{"compound": "W₇Ta", "space_group": "No. 115", "method": "DFT (PBE)", "mean atomic volume [A^3/atom]": 16.6}
{"compound": "α-aluminum", "system": "+1% (110) biaxial strain, out-of-plane dimension fixed", "method": "r2SCAN meta-GGA", "electron-phonon coupling constant λ": 0.400, "mean free path of electrons at room temperature [nm]": 25.03, "measured": "unstrained Al (Fm-3m): electron–phonon coupling constant = 0.42 (inversion of superconducting tunnelling spectra)"}
{"compound": "hcp Mg", "space_group": "P63/mmc", "method": "PBE+rVV10L", "remark": "doubtful", "average Fermi velocity [10⁵ m/s]": 9.227}
{"compound": "Ba₂CaN₂", "space_group": "No. 139", "method": "PET-OMat-S (machine-learned potential)", "remark": "without LO-TO splitting", "highest phonon wavenumber at q = 0 (without LO–TO splitting) [1/cm]": 437}
{"compound": "zinc-blende Si₀.₅Ge₀.₅", "system": "at a pressure of 0.5 GPa", "method": "PET-OMat-S (machine-learned potential)", "κ_l,avg (300 K) [W/(m K)]": 114.7, "lattice thermal conductivity (κ_xx + κ_yy + κ_zz)/3 at room temperature with one isotope per element [W/(m K)]": 159.8}
{"compound": "TaMo", "space_group": "Pm-3m", "method": "DFT (PBE)", "ΔE_f [eV/atom]": -0.18}
{"compound": "CsCl-type CaTl", "space_group": "No. 221", "method": "DFT-LDA", "density of states N(E) averaged over approximately E_F ± 0.2 eV [states/eV per atom]": 0.458, "average Fermi velocity [10⁵ m/s]": 9.251, "isotropic shear modulus μ (Hill approximation) [GPa]": 24.02, "modulus of elasticity (Hill average) [GPa]": 60.83, "c11 [GPa]": 60.26, "c12 [GPa]": 34.87}
{"compound": "tantalum phosphide (TaP)", "space_group": "No. 109", "method": "DFT (PBEsol)", "unit-cell parameter a [angstrom]": 3.310, "c [angstrom]": 11.29, "mass density [g/cc]": 11.37, "mean NN distance [angstrom]": 2.512, "smallest first-neighbour distance of tantalum [angstrom]": 2.512, "maximum first-shell Ta–neighbour separation r_max [angstrom]": 2.520, "measured": "a = 3.32, c = 11.34 Å (body-centred tetragonal, non-centrosymmetric, single crystal, 300 K, x-ray diffraction), density = 11.15 g/cm³ (tetragonal, theoretical density)"}
{"compound": "RbLaS₂", "space_group": "No. 166", "method": "LAK", "theoretical band gap [eV]": 3.12, "measured": "RbLaS2 (R-3m): band gap = 3.84 eV (doped, band edge in photoluminescence excitation)"}
{"compound": "rutile magnesium fluoride", "system": "+1% [001] uniaxial strain", "method": "DFT (PBEsol)", "theoretical band gap [eV]": 6.83, "measured": "unstrained MgF2 (P42/mnm): band gap = 12.2 eV"}
{"compound": "half-Heusler ScPdSb", "space_group": "No. 216", "method": "DFT (PBEsol)", "ν_H": 0.301, "longitudinal sound velocity v_l (polycrystalline) [km s⁻¹]": 4.971, "aggregate shear-wave velocity V_S [km s⁻¹]": 2.653, "Debye temperature (elastic) [K]": 320.9}
{"compound": "antifluorite potassium sulfide", "method": "DFT (PBEsol)", "remark": "without LO-TO splitting", "highest phonon wavenumber at q = 0 (without LO–TO splitting) [1/cm]": 169}
{"compound": "AgPb", "space_group": "No. 123", "method": "PET-OMAD-S (machine-learned potential)", "mean atomic volume [A^3/atom]": 22.7}
{"compound": "TiTaCu2", "space_group": "Pmmm", "method": "vdW-DF2", "mean atomic volume [A^3/atom]": 15.6}
{"compound": "MoAu₃", "space_group": "No. 225", "method": "DFT-LDA", "remark": "not the ground state", "largest local spin magnetic moment μ_spin [μB]": 0.285}
{"compound": "rock-salt barium selenide", "space_group": "No. 225", "method": "B3PW91", "theoretical band gap [eV]": 3.24, "measured": "band gap = 3.42 eV (NaCl type, single crystal, 2 K, indirect, X conduction band to Γ valence band)"}